monoclinic TiWSTe3 [Cm, monoclinic]
functional: rVV10
volume: 25.4 Å³ per atom

fluorite-type CoSi2 [Fm-3m, cubic], +2% (111) biaxial strain
functional: DFT-r2SCAN
volume: 12.8 Å³ per atom
measured: unstrained CoSi2 (Fm-3m): volume 12.87 Å³/atom (diffraction)

monoclinic CaOCl [C2/m, monoclinic]
functional: PET-MAD-S 1.6 (machine-learned potential)
volume: 20.2 Å³ per atom

triclinic Mg4Hg2Te3S3 [P1, triclinic]
functional: r2SCAN+D3(BJ)-ATM
volume: 28.3 Å³ per atom

hcp Rh [P6_3/mmc, hexagonal]
functional: r2SCAN+rVV10
volume: 13.6 Å³ per atom
measured: Rh (Fm-3m): volume 13.75 Å³/atom (diffraction)

orthorhombic ZnHgS2 [Pmn2_1, orthorhombic]
functional: PET-OMAD-S (machine-learned potential)
volume: 23.2 Å³ per atom

trigonal MgZn2SeTe2 [P3m1, trigonal]
functional: PET-OMat-S+D3(BJ) (machine-learned potential)
volume: 27.7 Å³ per atom

cubic Ca6ZrSe8 [Fm-3m, cubic], -2.4% (111) biaxial strain
functional: DFT-PBEsol
volume: 25.5 Å³ per atom

trigonal CaScCu2Pb2 [P-3m1, trigonal], +1% (0001) biaxial strain
functional: DFT-r2SCAN
volume: 22.3 Å³ per atom

cubic SrYAl4 [F-43m, cubic], +0.5% (110) biaxial strain
functional: DFT-HSE06
volume: 21.9 Å³ per atom

β′-MoO3
functional: DFT-HSE06
remark: doubtful
volume: 14.1 Å³ per atom
measured: volume 13.34 Å³/atom (diffraction)

SrGa2S2Se2 [Cccm]
functional: HSE12
volume: 25.6 Å³ per atom

tetragonal CaPt3Si [I4mm, tetragonal]
functional: DFT (LDA)
volume: 17.2 Å³ per atom

LuNi4Ga [F-43m]
functional: HSE12s
volume: 13.1 Å³ per atom

HfNiPtPd [Pmmm]
functional: DFT-r2SCAN
volume: 14.9 Å³ per atom

cubic Pd7Zn [Fm-3m, cubic]
functional: DFT-r2SCAN
volume: 14.7 Å³ per atom